Calculated properties

Compound & Space group & Method & Result & experimental value \\
\hline
orthorhombic Zr2Zn3Al3 & Pmmm & PET-MAD-S 1.6 (machine-learned potential) & lowest optical phonon frequency at Γ (imaginary shown as negative) 104.5 1/cm & - \\
triclinic C10H20MgO12 & P-1 & r²SCAN+D3(BJ) & atomic volume 8.3 Å^3/atom & volume 8.84 Å³/atom (296 K, diffraction) \\